FeGa6CrO12 (C2/c) | r2SCAN+U | mean atomic volume 10.4 A^3/atom
MnNiAl2 (P4/mmm) | r2SCAN meta-GGA | magnetization M 0.72 μB per atom [experiment: Ni0.5Mn0.5Al (alloy, Pm-3m): saturation moment per atom 0.385 μB (4 K, vibrating sample magnetometry)]
Nb4P3N (C2/m) | r2SCAN+rVV10 | ρ_calc 6.73 g/cm^3 | ΔE vs. competing phases 104 meV atom⁻¹ | crystal binding energy relative to isolated atoms 6.41 eV/atom | electronic density of states at the Fermi level N(EF) 0.24 per eV per atom
NbSe (C2/m) | r2SCAN+rVV10 | ΔHf -0.86 eV/atom
Mg (Fm-3m) | r2SCAN meta-GGA | magnetization M 0.00 μB per atom
Mo2Te3 (P-1) | r2SCAN+rVV10 | ΔHf -0.25 eV/atom
CuPdO2 (I4_1/amd) | r2SCAN+U | ρ_calc 7.18 g/cm^3 | ΔE vs. competing phases 37 meV atom⁻¹
GeTeSe4 (C2/m) | r2SCAN+rVV10 | mean atomic volume 27.6 A^3/atom
Co5Ga4 (I4/mmm), double counting: fixed, bands: pbesol, kelvin: 600 | PBEsol+DMFT at 600 K with a fixed double counting, paramagnetic | Eg (DMFT, paramagnetic) 0.0 eV | m*/m_band (DMFT) 2.30 | Sommerfeld coefficient γ per formula unit from DMFT 49.8 mJ/(mol K²) | maximum single-axis long-lived local moment of the paramagnetic phase from DMFT 0.79 μ_B | maximum instantaneous local moment along a single axis (DMFT) 1.56 μ_B
Ta26Ge (Im-3m), no spin | r2SCAN meta-GGA | ρ_calc 16.35 g/cm^3 | crystal binding energy relative to isolated atoms 7.81 eV/atom | electronic density of states at the Fermi level N(EF) 1.181 per eV per atom
LiLa4ScTiO10 (P2_1) | r2SCAN meta-GGA | mean atomic volume 13.3 A^3/atom
Mn2TeO6 (Pbcn) | r2SCAN meta-GGA | ΔHf -1.56 eV/atom
Re3HSe4 (P-1) | HSE06 hybrid DFT | calculated bandgap 1.80 eV
Ti4CN3 (Pm-3m) | linear response in PBEsol | electron-phonon coupling parameter λel-ph 0.52
Ti2Co3CuIn2 (Pn-3m) | r2SCAN meta-GGA | mean atomic volume 14.3 A^3/atom
NbPd3Te3 (P2_1/m) | r2SCAN+rVV10 | mean atomic volume 21.6 A^3/atom